Calculated properties

HISS gives Ti-site Sn (SnTi) (next to 3 C) in rhombohedral Al2 C2 N1 Ti5 (R-3m, no. 166) (1 in 20) a density of states N(E) averaged over approximately E_F ± 0.4 eV of 0.272 states/eV per atom.

PET-OMat-S (machine-learned potential) predicts that Ta-site Sc (ScTa) in tetragonal Co2 Cu1 Ta1 (P4/mmm, no. 123) (1 in 8) has a ΔE_sub of -0.4 eV.

PBEsol gives the (100) surface of GaAl4P2As3 (Imm2) (5.9 Å film) an E_surf of 0.9 J/m².

HSE06 predicts that the (010) orthorhombic S3 Sn1 Te1 W1 surface (Imm2, no. 44) (8.7 Å film) has a calculated bandgap of 0.6 eV.

r2SCAN predicts that trigonal Au1 In2 Ni2 (P3m1, no. 156) has a lattice parameter a of 4.309 Å and a c-axis lattice parameter of 10.53 Å.

r2SCAN+SOC gives a neutral Ru vacancy defect (VRu) (site 2 of 8) in orthorhombic ordered W0.75Mo0.25Ru3 (Pmm2, no. 25) (32-atom cell, from the pure elements) (remark: doubtful: it includes the strain energy of another functional's geometry) a formation enthalpy of 2.7 eV.

AK13 predicts that cubic Al1 Co1 Mn2 (F-43m, no. 216) has a maximum atom-resolved spin moment of 3.683 μB.

PBEsol predicts that a neutral Cd vacancy in Pb4Cd2S3Se3 (C2/m) (36-atom cell) has a calculated largest E_g near the Fermi energy of 0.234 eV and a calculated energy gap between occupied and unoccupied states of 0.000 eV.

r2SCAN+SOC predicts that Zn-site Al (AlZn) in tetragonal Cu1 Pt2 Zn1 (P4/mmm, no. 123) (1 in 8) (remark: doubtful: the average over energy may be far from the value at the Fermi level itself, and can even change the other way) has a density of states N(E) averaged over approximately E_F ± 0.4 eV of 0.474 states/eV per atom.

MACE-MPA-0 (machine-learned potential) predicts that wolframite-type gallium niobate has a cell volume per atom of 11 A^3/atom. Experiment gives GaNbO4 (C2) a volume of 12.59 Å³/atom (diffraction).

HISS+SOC gives the (010) triclinic As1 Cu1 O4 Pb1 surface (P-1, no. 2) (11.4 Å film) a calculated minimum vertical band gap of 3.731 eV.

LDA gives the (100) orthorhombic Ba1 Ga2 In1 Zn1 surface (Imm2, no. 44) (11.3 Å film) a work function of 3.7 eV.

MACE-MPA-0 (machine-learned potential) predicts that Pt-site Pd (PdPt) (next to 12 Pt) in cubic Mg1 Pt7 (Fm-3m, no. 225) (1 in 28) has a ΔE_sub of 0.0 eV.

r2SCAN gives Ga-site Ge (GeGa) (site 2 of 3) in orthorhombic Al1 Ga6 Sb7 (Imm2, no. 44) (1 in 12) (remark: doubtful) a ΔE_sub of 1.2 eV.

HSE06 predicts that the (100) surface of LaPdGa2Si (Imm2) (8.4 Å film) has a work function of 4.0 eV.

GAM gives the (11-20) surface of KPF6 (R-3) (7.3 Å film) a VBM depth below vacuum of 9.2 eV.

MS0 predicts that In substituting for Hf in HfV2MoO10 (Pmn21) (1 in 4) has a net magnetic moment of the simulation cell (spin only) of 1 μB and a maximum atom-resolved spin moment of 0.458 μB.

HISS predicts that monoclinic Be1 Te9 Zn8 (Cm, no. 8) (close pair) has a calculated largest E_g near the Fermi energy of 2.780 eV and a calculated energy gap between occupied and unoccupied states of 2.780 eV.

PBEsol gives Ta-site Na (NaTa) in double perovskite strontium aluminum tantalate (Fm-3m, no. 225) (1 in 4) a lattice parameter a of 7.823 Å, an average distance from the impurity site to the 6 nearest atoms of 2.123 Å and a relative change in volume per atom of 2.096 %.

PBEsol predicts that the (001) surface of TaTi2O6 (P42/mnm) (13.4 Å film) has a density of states N(E) averaged over approximately E_F ± 0.2 eV of 0.381 states/eV per atom, a spin polarization P close to the Fermi level of 4.39 % and a maximum atom-resolved spin moment of 0.346 μB.

PBEsol predicts that a film with its surfaces parallel to the (001) planes of Al1 Ga1 Sc1 (about 8 Å thick (on the ordered crystal's own axes), with Cd for the outermost Ga) has a density of states N(E) averaged over approximately E_F ± 0.2 eV of 0.866 states/eV per atom.

r2SCAN+SOC gives neutral antisite Zr on the Hf sublattice (ZrHf) (site 2 of 3) in trigonal C2 Hf3 Sn2 Zr1 (P3m1, no. 156) (32-atom cell, from the pure elements) a formation enthalpy of -0.1 eV.

r2SCAN+D3(BJ) gives monoclinic Mo2 Re1 S8 W1 (Cm, no. 8) a cell volume per atom of 18 A^3/atom.

SevenNet-0 (machine-learned potential) predicts that the (110) orthorhombic As2 Ni5 surface (Ibam, no. 72) (10.3 Å film) has an E_surf of 1.0 J/m².